{"formula": "TaNbMoP3", "sg": "Amm2", "case": "neutral P vacancy (next to 2 Nb and 4 Ta), 30-atom cell, from the pure elements", "xc": "PBEsol", "defect formation energy [eV]": 4.36}
{"formula": "LaSb", "sg": "P4/mmm", "case": "(110) surface, 17.5 Å film", "xc": "PBEsol", "remark": "doubtful", "vacuum work function [eV]": 3.52}
{"formula": "RbSbF₃Br", "sg": "#2", "xc": "SevenNet-l3i5 (machine-learned potential)", "volume per atom [Å³/atom]": 24.1, "measured": "volume = 22.29 Å³/atom (diffraction)"}
{"formula": "ordered Ga₀.₂Al₀.₈N", "sg": "#82", "xc": "PBEsol", "static k value": 8.8}
{"formula": "MgAgCl3", "sg": "R-3", "case": "(11-20) surface, 13.0 Å film", "xc": "HISS", "remark": "doubtful: it includes the strain energy of another functional's geometry", "surface energy per unit area [J/m2]": 0.22}
{"formula": "Sr₂Co₂O₅", "sg": "#8", "case": "point defect Rh_Co (site 1 of 2), on 1 of 8 sublattice sites", "xc": "HSE06", "remark": "doubtful: it includes the strain energy of another functional's geometry", "substitution energy E_sub [eV]": 0.63}
{"formula": "HfP₂O₆F₂", "sg": "#164", "case": "two-dimensional crystal, thickness 1 layer", "xc": "LDA", "conduction band minimum below the vacuum level [eV]": 3.37}
{"formula": "Ti6RuCu5", "sg": "P4mm", "case": "neutral Ti-on-Ru antisite, 48-atom cell", "xc": "r²SCAN", "mean density of states in a window of roughly ±0.4 eV centred on EF [states/eV per atom]": 0.709}
{"formula": "PtNi₃", "sg": "#166", "case": "(11-20) facet, 5.2-Å-thick slab", "xc": "BEEF-vdW", "mean density of states in a window of roughly ±0.2 eV centred on EF [states/eV per atom]": 1.760, "spin polarization P close to the Fermi level [%]": -82.01, "largest local magnetic moment (spin contribution) [μ_B]": 0.807}
{"formula": "ZrTi2Sn2Se10", "case": "sheet", "xc": "r²SCAN", "unit-cell parameter a [Å]": 3.733, "unit cell dimension b [Å]": 16.36, "thickness t measured between outermost atomic centres [Å]": 3.222}
{"formula": "half-Heusler ZrRuSb", "xc": "r2SCAN+SOC", "mean density of states in a window of roughly ±0.2 eV centred on EF [states/eV per atom]": 1.300, "average band velocity magnitude at EF [10⁵ m/s]": 2.869}
{"formula": "Ti₃MoRh₂", "sg": "#164", "xc": "r²SCAN", "unit-cell parameter a [Å]": 4.386, "length of lattice vector c [Å]": 10.71, "density ρ [g cm⁻³]": 8.287, "mean NN distance [Å]": 2.639, "minimum interatomic distance [Å]": 2.593}
{"formula": "Ge6SSe4Te", "sg": "P1", "case": "neutral Te interstitial, 24-atom cell, from the pure elements", "xc": "HSE06", "remark": "doubtful: it includes the strain energy of another functional's geometry", "defect formation energy [eV]": 2.86}
{"formula": "AgGaP₂Se₆", "sg": "#163", "case": "point defect Cd_Ga, on 1 of 4 sublattice sites", "xc": "LDA", "remark": "doubtful", "net spin magnetisation per cell [μ_B]": 0.000, "largest local magnetic moment (spin contribution) [μ_B]": 0.000}
{"formula": "Co2Ge3O8", "sg": "C2/m", "case": "(100) surface, 4.8 Å film", "xc": "HISS", "ionization potential [eV]": 6.85}
{"formula": "SiC", "sg": "#44", "case": "neutral point defect V_Si (site 3 of 3), calculated in a cell of 30 atoms", "xc": "r2SCAN+rVV10", "mean density of states in a window of roughly ±0.4 eV centred on EF [states/eV per atom]": 0.141}
{"formula": "SnGeSeTe", "sg": "#160", "case": "neutral point defect Te_Se, calculated in a cell of 28 atoms", "xc": "HSE06@PBE", "calculated largest energy gap near the Fermi level [eV]": 0.654, "calculated HOMO-LUMO energy gap ΔEHL [eV]": 0.654}
{"formula": "YB₆", "sg": "#221", "xc": "LDA", "mean density of states in a window of roughly ±0.4 eV centred on EF [states/eV per atom]": 0.124}
{"formula": "PdNi₇Ge₄", "sg": "#6", "case": "point defect Cu_Ni (site 2 of 7), on 1 of 14 sublattice sites", "xc": "HSE06", "mean density of states in a window of roughly ±0.4 eV centred on EF [states/eV per atom]": 0.282}
{"formula": "TiNi2Al5", "sg": "I4/mmm", "xc": "MEAM (force field)", "remark": "doubtful: it relaxed to a cell whose proportions differ from the given one's by over 8%; without LO-TO splitting", "maximum zone-center phonon frequency (no LO-TO splitting) [cm-1]": 406}
{"formula": "Ti₂TaW₂N₅", "sg": "#156", "case": "neutral point defect Oᵢ, 40-atom supercell, elemental reference states", "xc": "optPBE-vdW", "remark": "doubtful: it includes the strain energy of another functional's geometry", "defect formation energy [eV]": 0.52}
{"formula": "PtPdNi₂Ge₄", "sg": "#6", "case": "point defect Zn_Pt, on 1 of 4 sublattice sites", "xc": "r2SCAN+SOC", "mean density of states in a window of roughly ±0.4 eV centred on EF [states/eV per atom]": 0.326}
{"formula": "CdSnO₃", "sg": "#167", "xc": "PBEsol", "median photon energy of the optical transitions [eV]": 7.505}
{"formula": "MnRuBi₄", "sg": "#10", "xc": "v2-sregTM", "magnetic moment per atom [μB per atom]": 0.59}